DFT results

Q: What does DFT (PBEsol) give for ZrHfGe₂O₈ (P422)?
A: The mean atomic volume is 10.2 Å^3/atom.

Task: estimate the HSE06 hybrid DFT result for Al₃As₂Sb (P3m1) ((101̄0) biaxial strain, ε_∥ = +1.5%, ε_⊥ = 0).
Answer: calculated bandgap 1.29 eV

Task: estimate the RPBE result for tantalum(III) nitride (P6₃/mmc) (biaxially strained by -0.5% in the (112̄0) plane).
Answer: D(E) averaged from about 0.2 eV below to about 0.2 eV above E_F 0.165 states/eV per atom and average electron speed at the Fermi level 4.092 10⁵ m/s

Task: estimate the HSE06@PBE result for a nanosheet of bismuth sulphide.
Answer: electron affinity χ 5.06 eV

Task: estimate the revPBE+D3(BJ) result for Li₃Ge (Fm3̄m).
Answer: C44 56.25 GPa and polycrystalline Poisson's ratio ν (Hill average) 0.194

Q: What does DFT (PBE) give for ZrMoN2 (P-3m1) (+1% biaxial strain in the (11-20) plane) (remark: doubtful)?
A: The average electron speed at the Fermi level is 3.412 10⁵ m/s.

Task: estimate the DFT (PBEsol) result for LaMnFeGe2 (I-4m2) (+4.5% uniaxial strain along [110]).
Answer: net spin moment 0.94 μ_B/atom

Q: What does PET-OMat-S (machine-learned potential) give for PtTi₂ZrSi₄ (Pm)?
A: The G_H is 55.83 GPa and the Young's modulus (Voigt–Reuss–Hill average) is 147.4 GPa.

Task: estimate the MACE-MPA-0 (machine-learned potential) result for ScGe₂NbO₈ (I4̄).
Answer: compression modulus 195 GPa

Q: What does DFT-LDA give for HgMg₂PAs (P3m1)?
A: The frequency of the lowest Γ-point optical mode (negative values denote imaginary frequencies) is 95.31 1/cm.

Task: estimate the PBE+D3 result for Al₄SbAs₃ (P4̄3m).
Answer: calculated bandgap 0.82 eV

Q: What does PBE+D2 give for NiAsSe₃ (C2/m) (remark: doubtful: it includes the strain energy of another functional's geometry)?
A: The formation energy from the elements is -0.08 eV atom⁻¹.

Task: estimate the HSE06@PBE result for a nanosheet of MoWTe₄ (-0.8% in-plane biaxial strain).
Answer: ionization potential 4.89 eV

Q: What does PBEsol+D3 give for a nanosheet of gallium monoselenide (+2.25% in-plane biaxial strain) (remark: without LO-TO splitting)?
A: The maximum zone-center phonon frequency (no LO-TO splitting) is 310 1/cm.

Q: What does GFN1-xTB (tight binding) give for AlGa₄InP₆ (R3) ((0001) biaxial strain, ε_∥ = +2%, ε_⊥ = 0)?
A: The energy difference ΔE with respect to the unstrained lattice is 9.420 meV atom⁻¹ and the average in-plane stress (σ_xx + σ_yy)/2 (tensile > 0) is 3.152 GPa.

Q: What does SevenNet-l3i5 (machine-learned potential) give for Zr3Ti3In2C2 (P-4m2) (remark: without LO-TO splitting)?
A: The maximum zone-center phonon frequency (no LO-TO splitting) is 563 1/cm.

Q: What does DFT (PBEsol) give for CrCuOS (Pm)?
A: The largest local spin magnetic moment μ_spin is 2.709 μB and the hole eff. mass (directional harmonic avg.) is 1.370 m_e.

Q: What does GLLB-SC give for InAlSe2 (Cm) (-1% uniaxial strain along [100])?
A: The hole eff. mass (directional harmonic avg.) is 0.391 m_e.

Task: estimate the PBE+D3(BJ) result for In2GeSiO7 (Cm) (+0.75% uniaxial strain along [100]) (remark: doubtful).
Answer: hole eff. mass (directional harmonic avg.) 1.714 m_e

In the lab, unstrained ZnS (F-43m) shows a volume of 19.78 Å³/atom (diffraction).
Q: What does DFT (PBEsol) give for cubic zinc monosulfide (+1.6% uniaxial deformation along [001])?
A: The mean atomic volume is 19.3 Å^3/atom.

Task: estimate the DFT (PBE) result for NiPt (P3m1) (-1.6% biaxial strain in the (11-20) plane).
Answer: mean atomic volume 13.4 Å^3/atom

Q: What does PET-OMat-S (machine-learned potential) give for Ga2Al2Sb3As (Fmm2)?
A: The frequency of the lowest Γ-point optical mode (negative values denote imaginary frequencies) is 63.39 1/cm.

Task: estimate the PBEsol+D3(BJ) result for gallium monophosphide (+3% [110]/[001] shear strain).
Answer: frequency of the lowest Γ-point optical mode (negative values denote imaginary frequencies) 372.4 1/cm

Task: estimate the WC result for Sn3STe2 (P-3m1).
Answer: formation energy from the elements -0.38 eV atom⁻¹

Q: What does r2SCAN meta-GGA give for BaPbSn2O6 (P4/mmm) (-0.8% uniaxial strain along [110])?
A: The average transverse strain is 0.205 %.

Task: estimate the PET-MAD-S 1.6 (machine-learned potential) result for Al₂Sn (P3̄m1).
Answer: formation energy from the elements 0.25 eV atom⁻¹

Q: What does DFT (PBEsol) give for a nanosheet of CdSnTe₂?
A: The D(E) averaged from about 0.2 eV below to about 0.2 eV above E_F is 0.379 states/eV per atom.

Q: What does DFT (PBE) give for VTiZr₂Si₄ (Pmmm) (under 2.5 GPa pressure)?
A: The maximum first-shell bond length around titanium is 2.910 Å and the volume change is -1.909 %.

Task: estimate the vdW-DF-cx result for NbTaLiNaO₆ (R3) ((0001) biaxial strain, ε_∥ = +1.5%, ε_⊥ = 0).
Answer: hole eff. mass (directional harmonic avg.) 2.639 m_e, energy difference ΔE with respect to the unstrained lattice 4.265 meV atom⁻¹ and average in-plane stress (σ_xx + σ_yy)/2 (tensile > 0) 3.742 GPa

Task: estimate the DFT (PBE) result for Al₂LiNaO₄ (Pc) (biaxially strained by -1% in the (100) plane).
Answer: maximum first-shell bond length around aluminum 1.801 Å and relative change in the (100) interplanar spacing 0.627 %

Q: What does PET-OMat-S (machine-learned potential) give for BaTaInSi2 (Cmmm) (remark: without LO-TO splitting)?
A: The maximum zone-center phonon frequency (no LO-TO splitting) is 381 1/cm.

Task: estimate the SevenNet-l3i5 (machine-learned potential) result for NbTaNa₂O₆ (P4/mmm).
Answer: formation energy from the elements -2.51 eV atom⁻¹